{"formula": "CuAl3", "sg": "R-3m", "xc": "DFT-PBEsol", "average band velocity magnitude at E_F [10⁵ m/s]": 10.19}
{"formula": "CrTaSe4", "case": "2D slab, uniaxial Δa/a_0 = +0.8%, with a the shortest lattice vector", "xc": "DFT-PBEsol", "net magnetic moment μ [μ_B/atom]": 0.4}
{"formula": "Mg2GeSnO6", "sg": "Cc", "xc": "AM05", "hole eff. mass (directional harmonic avg.) [m₀]": 4.591}
{"formula": "cubic perovskite PbSnO3", "sg": "Pm-3m", "xc": "DFT-r2SCAN", "volume [Å^3/atom]": 14, "lab value": "PbSnO3 (Fd-3m): volume = 15.39 Å³/atom (diffraction)"}
{"formula": "TiBr3", "sg": "R-3", "xc": "rev-vdW-DF2", "largest local magnetic moment (spin contribution) [μ_B]": 0.854}
{"formula": "rock-salt InN", "xc": "DFT-PBE", "B_0 [GPa]": 155, "lab value": "bulk modulus = 170 GPa"}
{"formula": "ordered Ge0.5Sn0.5O2", "sg": "P-3m1", "case": "2 GPa", "xc": "DFT-PBE", "hole eff. mass (directional harmonic avg.) [m₀]": 2.789}
{"formula": "ordered In0.5Ga0.5S", "case": "2D slab, strained -0.5% along both in-plane axes", "xc": "DFT-r2SCAN", "average electron effective mass [m₀]": 0.23}